compound  symmetry  system  theory  remark  calculated band-gap energy [eV]  observed
InYS$_{2}$  R-3m, #166  same cell size and shape as YInSe$_{2}$  DFT-r2SCAN  -  1.37  -
MgHgS2  P-4m2  at 1 GPa  GW (G0W0@PBE)  -  2.09  -
AlIn$_{3}$SbP$_{3}$  Pm, #6  -  TASK  -  0.88  -
GaInZnTeS$_{3}$  P1, #1  -  DFT-HSE06  -  2.22  -
Li3UO4  I4/mmm  +3% uniaxial strain along [100], other dimensions held  OFR2  -  0.67  -
LaSeCl  Pmmn, #59  -  HSE06+D3(BJ)  -  3.17  -
AuGeAs$_{2}$  C2/m, #12  (010) plane strained biaxially by +1.5%  DFT-r2SCAN  -  0.00  -
CdHgZn2Se4  P-42m  -  DFT-HSE06  -  1.29  -
wurtzite CdS  -  -  HISS+SOC  -  2.68  band gap = 2.42 eV (wurtzite, at Γ)
Nb$_{5}$V$_{3}$  P4/mmm, #123  same cell size and shape as V$_{3}$Mo$_{5}$  DFT-PBEsol  -  0.00  -
Mg2BiN3  Cmc21  -  DFT-PBEsol  -  0.54  -
C2H3AgClN  P21/m  at 4.5 GPa  DD-RSH-CAM  -  5.46  -
BeCd2Se3  P3m1  -  DFT-r2SCAN  -  1.40  -
Zn$_{4}$SSe$_{3}$  P-43m, #215  -  DFT-PBEsol  -  1.39  -
Zn$_{2}$CdBeTe$_{4}$  R3m, #160  -  MS-PBEl  doubtful: the cell isn't fully relaxed  1.28  -
CdScLaZn  I-4m2, #119  same cell size and shape as MgLaScCd  HSE03  -  0.00  -
Hg$_{3}$MgS$_{2}$Te$_{2}$  Pm, #6  (001) plane strained biaxially by +0.8%  DFT-HSE06  -  0.46  -
BaTiS3  C2/m  -  HSEsol  -  0.29  BaTiS3 (hexagonal room-temperature phase, P63cm): band gap = 0.3 eV (300 K, scanning tunnelling spectroscopy)
TaMoC$_{2}$  P6$_{3}$/mmc, #194  same cell size and shape as MoVC$_{2}$  DFT-PBEsol  -  0.00  -
GaIn$_{2}$Cd$_{3}$P$_{3}$Se$_{3}$  Cm, #8  -  DFT (LDA)  -  0.34  -
ZnS  Pmmn, #59  -  HISS  -  3.84  ZnS (β, F-43m): band gap = 3.54 eV (300 K)
Al$_{2}$GaZr  I4/mmm, #139  external pressure of 10 GPa  WC  -  0.00  -
In$_{5}$As$_{3}$SO$_{2}$  Pmm2, #25  +1.6% [100] uniaxial strain  PBEsol+D3  -  0.00  -
Rb2TlInBr4  P2/m  -  DFT (LDA)  -  2.52  -